Calculated properties

Formula; Symmetry; System; Method; K0 [GPa]; lab value
B2 SiOs; -; -; DFT (PBEsol); 312; -
rock-salt KCl; Fm-3m; at 8 GPa; DFT-LDA; 61; KCl (Fm-3m) at ambient pressure: bulk modulus = 17.5 GPa (295 K)
WMoC; #160; -; r2SCAN meta-GGA; 316; -
3C-silicon carbide; #216; at 8 GPa; DFT (PBE); 243; SiC (zinc-blende (B3, 3C), F-43m) at ambient pressure: bulk modulus = 221 GPa (powder, 300 K, in situ synchrotron XRD)
TiNbH4; P4/mmm; -; DFT (PBEsol); 170; -
potassium tetrafluorobromate(III) (KBrF4); #140; -; DFT (PBEsol); 22; -
K4HI3; #221; -; PET-OMAD-S (machine-learned potential); 13; -
ordered Ti0.5Hf0.5C; #123; -; DFT (PBEsol); 252; -
HfZr2N3; #139; -; r2SCAN meta-GGA; 266; -
Ge3C; #115; -; GFN1-xTB (tight binding); 96; -
B2NP; #115; -; PET-MAD-S 1.6 (machine-learned potential); 228; -
hexagonal diamond silicon; -; -; DFT (PBEsol); 94; Si (cubic diamond, Fd-3m): bulk modulus = 98 GPa (298 K)
RbLiO; P4/nmm; -; DFT (PBEsol); 12; -
Sc3PbSe4; #221; -; PET-OMAD-S (machine-learned potential); 75; -
CdIn2; #225; -; DFT-LDA; 49; -
L12 Pt3Zn; -; -; PET-OMAD-S (machine-learned potential); 214; -
niobium diphosphide (NbP2); #12; -; PET-OMAD-S (machine-learned potential); 146; -
Ta2RuAl5; #123; -; DFT (PBEsol); 155; -
YGaN2; #156; -2% biaxial strain in the (0001) plane; DFT (PBEsol); 139; -
HgZnSeTe; #160; -; PET-OMAD-S (machine-learned potential); 47; -
B1 cesium fluoride; -; at 2 GPa; PET-OMAD-S (machine-learned potential); 35; CsF (Fm-3m) at ambient pressure: bulk modulus = 25 GPa (295 K, average of room-temperature measurements in Landolt-Börnstein)
CaGaO; #129; -; DFT (PBEsol); 65; -
ordered AlP0.5As0.5; #115; -; PET-OMAD-S (machine-learned potential); 76; -
CsCl-type MgAg; -; -; PET-OMat-S (machine-learned potential); 62; bulk modulus = 67.6 GPa (beta', single crystal, 150 K, from single-crystal elastic constants)